We ran G₀W₀@r²SCAN, plus r²SCAN's shift by spin-orbit coupling on PtS [P42/mmc] (on the r2SCAN structure) and found that its calculated band-gap energy is 1.3 eV. As measured, it has an optical gap of 0.8 eV (300 K, direct). When trigonal calcium zinc nitride CaZn2N2 [P-3m1, No. 164] is calculated with HSE06+D3, the calculated band-gap energy is 2.1 eV. In the lab, it shows a band gap of 1.8 eV (trigonal P-3m1, powder, 300 K, diffuse reflectance).